DFT results

r²SCAN+D3(BJ) gives Ge substituting for Ta in 1T-TaS2 (space group P-3m1) (1 in 9) a lattice constant a of 3.404 Å, a lattice constant c of 5.838 Å, a mean distance from the doped site to its 6 nearest neighbours of 2.433 Å and a change in volume per atom of 0.888 %.
PBEsol predicts that a Zn_Fe center (next to 6 Al and 2 Ga) in orthorhombic Fe4GaAl3 (space group Pmmm) (25% Zn) has a lattice constant a of 2.942 Å, a lattice constant b of 4.051 Å, a lattice constant c of 8.118 Å, a mean distance from the doped site to its 8 nearest neighbours of 2.564 Å and a change in volume per atom of 4.866 %.
HSE06 predicts that orthorhombic BaAl2Se2Te2 (space group Cccm) has a lattice constant a of 6.509 Å, a lattice constant b of 11.82 Å, a lattice constant c of 11.97 Å, a density of 4.361 g/cm³, a mean distance to the nearest neighbour of 2.621 Å and a mean distance from Ba to its 8 nearest neighbours of 3.544 Å.
HSE06 gives an As_Bi center in tetragonal Sr2Ca2SbBiO (space group I4mm) (1 in 5) a lattice constant a of 4.786 Å, a lattice constant c of 17.01 Å, a mean distance from the doped site to its 9 nearest neighbours of 3.293 Å and a change in volume per atom of -1.536 %.
r2SCAN predicts that Pd3CuGa2 (space group Ibam) has a lattice constant a of 5.118 Å, a lattice constant b of 13.15 Å, a lattice constant c of 5.202 Å, a density of 9.911 g/cm³, a mean distance to the nearest neighbour of 2.494 Å and a shortest distance between two atoms of 2.473 Å.
PBEsol predicts that tetragonal PrPd2Si2 (space group I4/mmm) (remark: not the ground state) has a lattice constant a of 4.132 Å, a lattice constant c of 10.01 Å, a density of 7.970 g/cm³, a mean distance to the nearest neighbour of 2.550 Å and a shortest distance between two atoms of 2.345 Å. Experiment gives it a = 4.223, c = 9.874 Å (ThCr2Si2-type tetragonal, powder X-ray diffraction).
r2SCAN gives tetragonal Hf2ZrTiO8 (space group P-42m) a lattice constant a of 5.055 Å and a lattice constant c of 5.064 Å.
r2SCAN gives orthorhombic Ru2AlP (space group Cmcm) a lattice constant a of 3.080 Å, a lattice constant b of 11.93 Å, a lattice constant c of 5.858 Å, a density of 8.025 g/cm³, a mean distance to the nearest neighbour of 2.416 Å and a shortest distance between two atoms of 2.348 Å.
r2SCAN gives CsYZnTe3 (space group Cmcm) a lattice constant a of 4.422 Å, a lattice constant b of 17.10 Å and a lattice constant c of 11.73 Å. In the lab, it shows a = 4.386, b = 16.712, c = 11.61 Å (153 K, diffraction, on the paper's own axes).
r2SCAN predicts that a C_O center (site 1 of 2) in paramelaconite (Cu4O3) (1 in 12) has a lattice constant a of 5.812 Å, a lattice constant c of 9.807 Å, a mean distance from the doped site to its 4 nearest neighbours of 1.880 Å and a change in volume per atom of -0.102 %.
r2SCAN predicts that trigonal LuAuAl (space group P31m) has a lattice constant a of 7.103 Å and a lattice constant c of 4.080 Å.
r2SCAN gives monoclinic HfTiMo2N2 (space group Pm) a lattice constant a of 4.788 Å, a lattice constant b of 3.000 Å and a lattice constant c of 5.315 Å.